First-principles data

1. BN (space group F-43m): r2SCAN electronic permittivity 4.45, ionic permittivity 2.48, refractive index 2.11, birefringence 0.000, reflectance below the gap 0.127, electronic polarisability 1.50 Å³ per formula unit [experimental value: electronic permittivity 4.5 (cubic, 300 K), refractive index 2.1 (300 K, infrared); BN (hexagonal layered (hBN), P63/mmc): size of the birefringence 0.9 (single crystal, at 250 nm, optically negative, imaging spectroscopic ellipsometry)]
2. cerium formate (space group R3m, no. 160): r2SCAN+U and HSE06 electronic permittivity 2.86, ionic permittivity 4.75, refractive index 1.69, birefringence 0.015, reflectance below the gap 0.066, electronic polarisability 12.4 Å³ per formula unit
3. La2Ti2O5S2 (space group I4/mmm, no. 139): HSE06 electronic permittivity 5.64, refractive index 2.37, birefringence 0.005, reflectance below the gap 0.166, electronic polarisability 25.8 Å³ per formula unit
4. Mg2Al2Se3S2 (space group P-3m1, no. 164): r2SCAN and r2SCAN+rVV10 electronic permittivity 5.07, ionic permittivity 3.99, refractive index 2.25, birefringence 0.072, reflectance below the gap 0.148, electronic polarisability 27.2 Å³ per formula unit
5. C6H8N2NiO4S (space group Cmcm, no. 63): r2SCAN+rVV10 and HSE06 electronic permittivity 3.12, ionic permittivity 1.80, refractive index 1.77, birefringence 0.201, reflectance below the gap 0.077, electronic polarisability 18.4 Å³ per formula unit
6. BaPr2PdO5 (space group P4/mbm, no. 127): r2SCAN electronic permittivity 5.22, ionic permittivity 19.1, refractive index 2.28, birefringence 0.098, reflectance below the gap 0.153, electronic polarisability 19.3 Å³ per formula unit
7. Ba3CaO4 (space group Amm2, no. 38): r2SCAN (remark: has imaginary modes) electronic permittivity 3.78, refractive index 1.95, birefringence 0.022, reflectance below the gap 0.103, electronic polarisability 18.4 Å³ per formula unit, highest polar longitudinal frequency 458 cm-1
8. BaCu(SeO3)2 (space group Pmn21, no. 31): r2SCAN and HSE06 electronic permittivity 3.26, ionic permittivity 5.63, refractive index 1.81, birefringence 0.049, reflectance below the gap 0.083, electronic polarisability 16.2 Å³ per formula unit
9. CaCoRuO6 (space group P312, no. 149): HSE06 electronic permittivity 8.06, refractive index 2.84, birefringence 1.058, reflectance below the gap 0.230, electronic polarisability 17.9 Å³ per formula unit
10. indium(III) selenide (space group P-3m1, no. 164): r2SCAN and r2SCAN+rVV10 (remark: has imaginary modes) electronic permittivity 8.85, refractive index 2.97, birefringence 0.450, reflectance below the gap 0.247, electronic polarisability 22.3 Å³ per formula unit, highest polar longitudinal frequency 215 cm-1 [experimental value: In2Se3 (phase not stated): electronic permittivity 9.53]
11. CuGa5Te8 (space group C2, no. 5): r2SCAN and r2SCAN+rVV10 electronic permittivity 10.5, ionic permittivity 2.57, refractive index 3.25, birefringence 0.054, reflectance below the gap 0.280, electronic polarisability 75.6 Å³ per formula unit
12. tantalum dioxide (space group I41/a, no. 88): HSE06 electronic permittivity 7.71, refractive index 2.78, birefringence 0.227, reflectance below the gap 0.221, electronic polarisability 5.77 Å³ per formula unit
13. Ti7Sn3O20 (space group Cmmm, no. 65): HSE06 electronic permittivity 5.29, refractive index 2.30, birefringence 0.164, reflectance below the gap 0.155, electronic polarisability 46.0 Å³ per formula unit